Simulation summary

revTPSS predicts that PbAl2S4 (space group I422) has a calculated direct band gap of 2.452 eV.
revTPSS predicts that rhombohedral BaTiO3 (+2.25% uniaxial strain along [11-20], other dimensions held) has a calculated direct band gap of 3.063 eV. Experimentally, unstrained BaTiO3 (tetragonal, P4mm) has a smallest direct gap of 3.13 eV (single crystal, 298 K, from k^2 extrapolation, optical absorption edge).
HSE gives In5AlN6 (space group P3m1) a calculated direct band gap of 1.045 eV.
HSE06+D3(BJ) gives AlTe (space group R3m) a calculated direct band gap of 2.437 eV.
r2SCAN+D3(BJ) predicts that Ba2Ta2O7 (space group Imma) has a calculated direct band gap of 3.705 eV.
r²SCAN gives ZnInGaTe4 (space group I-4) a calculated direct band gap of 1.049 eV.
WC predicts that KInS (space group P21/m) (+1% biaxial strain in the (001) plane) has a calculated direct band gap of 1.267 eV.
HSE gives B2PSb (space group Pmc21) a calculated direct band gap of 1.133 eV.
HSE06+D3(BJ) predicts that SrMgAsI (space group R-3m) has a calculated direct band gap of 2.990 eV and a harmonic average of the effective mass of holes over crystal directions of 0.505 m₀.
HISS gives Sr3PbO4 (space group Amm2) (+1.5% biaxial strain in the (100) plane) a calculated direct band gap of 3.133 eV.
WC gives K3As (space group P63/mmc) a calculated direct band gap of 0.241 eV.
HSE gives CrCl3 (space group R-3c) a calculated direct band gap of 2.998 eV and a largest atomic spin magnetic moment of 2.863 μ_B. When CrCl3 (hexagonal) is measured, the ordered moment is 2.7 μB (for Cr, neutron diffraction). When CrCl3 (monoclinic layered, C2/m) is measured, the optical gap is 3.1 eV (optical transmission).